Computed values

We ran HSE06 on CGe<sub>5</sub> (space group P3m1, #156) and found that its electronic density of states near the Fermi level (within about 0.2 eV) is 0.070 states/eV per atom.

When Co<sub>4</sub>HfNbSi<sub>4</sub> (space group Cmmm, #65) (+1.6% uniaxial strain along [100]) is calculated with v2-sregTM, the electronic density of states near the Fermi level (within about 0.2 eV) is 0.468 states/eV per atom.

We ran HSE06 on Hf3TiO8 (space group C2/m) and found that its calculated band gap E<sub>g</sub> is 4.2 eV.

When HfNa<sub>2</sub>Rb<sub>2</sub>Te<sub>4</sub> (space group C222, #21) is calculated with r2SCAN, the effective mass of electrons is 1.21 mₑ.

We ran r2SCAN on Al<sub>2</sub>MgO<sub>4</sub> (space group Imma, #74) (remark: without LO-TO splitting) and found that its top zone-centre optical mode is 773 cm-1. Measurements on Al2MgO4 (cubic spinel, Fd-3m) find a highest zone-centre phonon of 768 cm⁻¹ (single crystal, confocal Raman).

When Ti2VW (space group Fm-3m) is calculated with PET-OMat-S (machine-learned potential), the polycrystalline longitudinal sound velocity is 4.421 km/s, the polycrystalline shear wave velocity is 1.635 km/s and the elastic-constant Debye temperature T<sub>D</sub> is 220.1 K.

When S<sub>2</sub>V (space group R-3m, #166) is calculated with r²SCAN+D3(BJ), the net spin moment is 0.3 Bohr magnetons per atom.

When AlCHfSc<sub>2</sub> (space group P4/mmm, #123) is calculated with r2SCAN, the phonon contribution to the basal-plane electrical resistivity at 300 K is 25.35 μΩ-cm, the c-axis ρ<sub>e</sub>-ph at 300 K is 20.37 μΩ-cm, the EPC constant λ is 0.204 and the electron MFP at 300 K is 9.135 nm.

We ran HSE12s+SOC on Rb2PtS2 (space group Immm) (on the lattice of K2PtS2) and found that its calculated minimum vertical band gap is 3.218 eV.

When Ir<sub>2</sub>Pt (space group Immm, #71) is calculated with r2SCAN, the volume is 15 Å³ per atom.

When Be<sub>4</sub>HgS<sub>5</sub> (space group I-4m2, #119) (-1% uniaxial strain along [110]) is calculated with r2SCAN, the strain energy E<sub>s</sub> is 0.483 meV per atom and the σ (uniaxial, tension positive) is -0.941 GPa.

We ran SCAN+rVV10 on AgInSn<sub>2</sub> (space group P4/mmm, #123) and found that its electronic density of states near the Fermi level (within about 0.2 eV) is 0.393 states/eV per atom and its average v<sub>F</sub> is 9.790 10⁵ m/s.